First-principles data

compound; space group; functional; result; experiment
Mg₂GaGe; P2₁/m, #11; r2SCAN; "C11 111 GPa; C12 40.4 GPa; C13 43.5 GPa; C22 120 GPa; C23 18.7 GPa; C33 96.6 GPa"; -
Ti₂Ni; Fd3̄m, #227; r2SCAN; "absorptive part of the interband relative permittivity at 3 eV 24; absorptive part of the interband relative permittivity at 5 eV 9.1"; -
Mg₆Au₁₀Zn; P3̄1m, #162; r2SCAN; "Au-5d N(EF) per eV per Au atom 0.062; Zn-3d N(EF) per eV per Zn atom 0.006"; -
Ta₂Co; I4/mcm, #140; r2SCAN; "C11 363 GPa; C12 201 GPa; C13 150 GPa; C33 404 GPa; C44 81.8 GPa; C66 54.0 GPa"; -
K2NaScBr6; P21/c; r2SCAN+rVV10 shifted to the HSE06 gap; "RI (long-wavelength limit) 1.78; high-frequency dielectric constant 3.17; refractive index at 589 nm 1.82; long-wavelength refractive-index anisotropy 0.005; birefringence (λ = 589 nm) 0.006; Abbe value 26"; -
ScPSe₂S₂; P1̄, #2; HSE06; "computed smallest valence-to-conduction band separation at the same k-point 2.26 eV; bandgap calculated with spin–orbit coupling (SOC) 2.18 eV"; -
FePd₁₄Pt; Amm2, #38; r2SCAN; "average Bader volume of Fe 10.6 Å³; average Bader volume of Pd 15.0 Å³; average Bader volume of Pt 17.2 Å³"; -
SrBiO₂(NO₃); Cm, #8; r2SCAN; "C11 116 GPa; C12 26.4 GPa; C13 23.1 GPa; C22 62.2 GPa; C23 33.5 GPa; C33 99.6 GPa"; -
Y₂RhSi₃; P6₃/mmc, #194; r2SCAN; N(EF) 0.27 per eV per atom; -
YNiGe; Pnma, #62; r2SCAN; "ε1 at 633 nm 3.0; imaginary part of the dielectric function at 633 nm 15"; -
Ba2TaO3N; Immm; r2SCAN; "ΔE_hull 42 meV atom⁻¹; energy of cohesion 6.33 eV per atom; calculated density 7.57 g/cc; formation energy with SOC -2.706 eV per atom"; -
Sr₂Ni₂Ge; C2/c, #15; r2SCAN; "Vzz at the Sr nucleus 7.04 ×10²¹ V/m²; EFG asymmetry parameter η at the Sr site 0.89; Sr quadrupolar coupling constant CQ (absolute value) 51.9 MHz; highest NQR transition frequency for Sr 8.07 MHz; Vzz at the Ni nucleus 3.39 ×10²¹ V/m²; EFG asymmetry parameter η at the Ni site 0.34"; -
GeSeS; Pmm2, #25; r2SCAN+rVV10; "effective mass of holes in the a direction 0.28 m_e; effective mass of holes in the b direction 1.6 m_e"; -
BiGaTe; Cm, #8; r2SCAN+rVV10 shifted to the HSE06 gap; "computed excess of the optical onset over the energy gap 0.30 eV; threshold energy for direct absorption of 10 per micrometer 1.34 eV; 589 nm absorption coefficient due to k-conserving transitions 48 per μm; limiting efficiency of a 0.5-micrometre-thick solar cell based on the direct absorption spectrum 15.2 %"; -
Zn₃Al₄; C2/m, #12; r2SCAN; computed electronic band gap 0.00 eV; -
hexagonal Fe₃Sn; -; r2SCAN; total magnetic moment per atom 2.00 μ_B/atom; saturation moment per atom = 1.7 μB (single crystal, 2 K, SQUID magnetometry)